Ta$_2$Ni$_3$Ge (P6$_3$/mmc), (10-10) slab, 8.4 Å film / HSE12 / electron work function 4.35 eV
BaBOF3 (P21/c), Cl substituting for F (site 1 of 3), 1 in 24 / SevenNet-0 (machine-learned potential) / ΔE$_{sub}$ 2.69 eV
HfSnZnN (Cmcm) / PET-OMAD-S (machine-learned potential) / incompressibility 68 GPa
W3MoS3Te5 (P1), neutral S vacancy (site 3 of 3), 24-atom cell / rVV10 / computed largest gap near E$_F$ 0.201 eV / computed energy gap between occupied and unoccupied states 0.201 eV
Sc$_3$Se$_2$S$_2$ (C2/m), (001) slab, 12.8 Å film / DFT-PBEsol / computed bandgap 0.00 eV
L12 Fe$_3$Ga (Pm-3m) / r2SCAN+rVV10 / density of states N(E) averaged over approximately E$_F$ ± 0.2 eV 0.391 states/eV per atom / avg. Fermi velocity v$_F$ 3.545 10⁵ m/s / degree of spin polarisation around E$_F$ -43.55 % / maximum atom-resolved spin moment 2.587 μB [expt.: Fe3Ga (Fm-3m): ordered moment = 1.7 μB (for Fe)]
Ir2PtCo3 (P4/mmm) / DFT-PBEsol / c$_{13}$ 197.6 GPa / c$_{33}$ 405.9 GPa / c$_{44}$ 194.9 GPa / maximum atom-resolved spin moment 1.433 μB / Voigt-Reuss-Hill Poisson ratio ν$_{VRH}$ 0.257 / longitudinal wave velocity of the polycrystalline aggregate 5.459 km s⁻¹
Ga4Al2PSb5 (Cm) / DFT-r2SCAN / density of states N(E) averaged over approximately E$_F$ ± 0.4 eV 0.051 states/eV per atom
Ga$_3$NAs$_2$ (Pmm2), neutral As antisite on the Ga site (site 1 of 4), 24-atom cell, from the pure elements / DFT-r2SCAN / ΔE$_f$ 1.62 eV
BaLu$_2$NiO$_5$ (Immm) / DFT-PBEsol / density of states N(E) averaged over approximately E$_F$ ± 0.4 eV 0.247 states/eV per atom / degree of spin polarisation around E$_F$ -55.96 % / maximum atom-resolved spin moment 0.884 μB
BaSr2Fe2O6 (I4/mmm), (101) surface, 11.3 Å film / DFT-HSE06 (remark: not the ground state) / net magnetic moment μ 0.91 μB/atom
La$_3$N$_2$S (P-3m1) / SCAN+rVV10 / density of states N(E) averaged over approximately E$_F$ ± 0.4 eV 0.257 states/eV per atom
Y$_3$Au$_2$Ga (P4/mmm), (110) slab, 10.0 Å film / HISS / computed bandgap 0.00 eV
ferroelectric LiNbO3 (R3c), Ru substituting for Li, 25% Ru / DFT-HSE06 / computed energy gap between occupied and unoccupied states 0.000 eV
SrSnS$_2$ (Pmn2$_1$) / DFT-HSE06 / computed largest gap near E$_F$ 1.153 eV / computed energy gap between occupied and unoccupied states 1.153 eV
Hf$_3$Al$_2$ (P4$_2$/mnm), (100) slab, 15.0 Å film / HISS (remark: doubtful: it includes the strain energy of another functional's geometry) / surface energy 2.22 J m-2